DFT results

PBEsol run on Ga5AlP6 [Cm] finished: theoretical minimum direct band gap = 1.389 eV
PBE+D3(BJ) run on BiSb3Te6 [R3m], +1% uniaxial strain along [1-100] finished: average Poisson strain = -0.343 %
CHGNet 0.3.0+D3(BJ) (machine-learned potential) run on rhombohedral potassium yttrium sulfide KYS2 [R-3m], at 3 GPa (remark: without LO-TO splitting) finished: maximum zone-center phonon frequency (no LO-TO splitting) = 249 cm-1
PBE run on sinoite (disilicon dinitride oxide) finished: mass density = 2.733 g/cm³, average nearest-neighbour interatomic distance = 1.677 Å, lattice parameter a = 8.966 Å, lattice constant b = 5.548 Å, cell length c = 4.896 Å, Si-site bond length averaged over the 4 nearest neighbours = 1.713 Å; vs measured: density = 2.84 g/cm³ (sinoite), a = 8.891, b = 5.478, c = 4.83 Å (diffraction, on the paper's own axes)
PBE run on rhombohedral intermetallic Ta3NbCo8 [R3m], no spin finished: lattice parameter a = 4.750 Å, cell length c = 23.27 Å, mass density = 12.13 g/cm³, average nearest-neighbour interatomic distance = 2.501 Å
PBEsol run on tetragonal copper zinc oxide CuZn2O3 [I-4m2] finished: enthalpy of formation = -1.10 eV per atom
RPBE run on tetragonal intermetallic Ta6PtPd [P4/mmm] finished: near-Fermi-level density of states (DOS, window half-width ≈ 0.2 eV) = 0.957 states/eV per atom
PBEsol run on trigonal SnSi5C6 [P3m1], -2.4% biaxial strain in the (0001) plane finished: theoretical minimum direct band gap = 2.119 eV
r2SCAN run on tetragonal barium aluminum tin oxide BaAl2SnO6 [P4/mmm], at 1.5 GPa (remark: doubtful) finished: near-Fermi-level density of states (DOS, window half-width ≈ 0.2 eV) = 0.064 states/eV per atom
r2SCAN run on monoclinic tungsten molybdenum silicide W3MoSi8 [P2/m], +3% biaxial strain in the (010) plane finished: near-Fermi-level density of states (DOS, window half-width ≈ 0.4 eV) = 0.120 states/eV per atom, strain energy per atom = 40.55 meV per atom, mean in-plane stress σ∥ (positive = tensile) = 15.04 GPa
PBE+D3(BJ) run on GaGeSiO6 [P2], +1.5% biaxial strain in the (010) plane finished: near-Fermi-level density of states (DOS, window half-width ≈ 0.2 eV) = 0.879 states/eV per atom, strain energy per atom = 1.126 meV per atom, mean in-plane stress σ∥ (positive = tensile) = 0.740 GPa
AM05 run on CuC2N2S2, 2D sheet finished: enthalpy of formation = 0.38 eV per atom
PBE run on RbScRu2O6 [I-42m] finished: V/N = 12.0 A^3/atom
r2SCAN run on orthorhombic titanium tantalum palladium silicide Ti2TaPd3Si3 [Amm2], +4.5% shear strain between [010] and [100] finished: average nearest-neighbour interatomic distance = 2.491 Å, minimum distance from Ta to its nearest neighbors = 2.624 Å, maximum distance from Ta to its first-shell neighbors = 3.346 Å
SevenNet-l3i5 (machine-learned potential) run on cubic NaLaHfTiO6 [F-43m] finished: enthalpy of formation = -3.09 eV per atom
PBEsol+D3(BJ) run on Ga2AlPAs2 [I-4m2], -1.2% biaxial strain in the (100) plane finished: theoretical bandgap energy = 1.25 eV
PBEsol run on cubic cadmium zinc gallium oxide CdZnGa4O8 [F-43m], on the lattice of CdZnAl4O8 (remark: without LO-TO splitting) finished: maximum zone-center phonon frequency (no LO-TO splitting) = 832 cm-1
PBEsol run on ScZrTaV [Pmm2], +1.5% biaxial strain in the (001) plane finished: near-Fermi-level density of states (DOS, window half-width ≈ 0.2 eV) = 1.138 states/eV per atom, avg. Fermi velocity vF = 3.030 10⁵ m/s, strain energy per atom = 4.933 meV per atom, mean in-plane stress σ∥ (positive = tensile) = 2.779 GPa
optB88-vdW run on YScCo2Ga10 [Pmmm] finished: enthalpy of formation = -0.42 eV per atom
r²SCAN+rVV10 run on cubic antiperovskite Ca3SnO, +6.75% shear strain between [001] and [110] finished: strain energy per atom = 17.73 meV per atom, shearing stress = 3.812 GPa
rev-vdW-DF2 run on h-boron nitride [P63/mmc], -1.6% uniaxial strain along [11-20] (remark: doubtful: the cell may not be fully relaxed) finished: electron effective mass = 0.52 m_e
PBE run on Ga5AlN6 [Cm], -1.5% biaxial strain in the (001) plane finished: maximum distance from Al to its first-shell neighbors = 1.905 Å, strain perpendicular to the (001) plane = 1.049 %
r2SCAN run on trigonal AlBN2 [P3m1] finished: electron effective mass = 0.52 m_e
PET-OMat-S (machine-learned potential) run on monoclinic chromium titanium zirconium nitride CrTi2ZrN4 [P2/m] finished: lowest q = 0 optical phonon frequency ν_opt (minus sign if imaginary) = 70.28 cm-1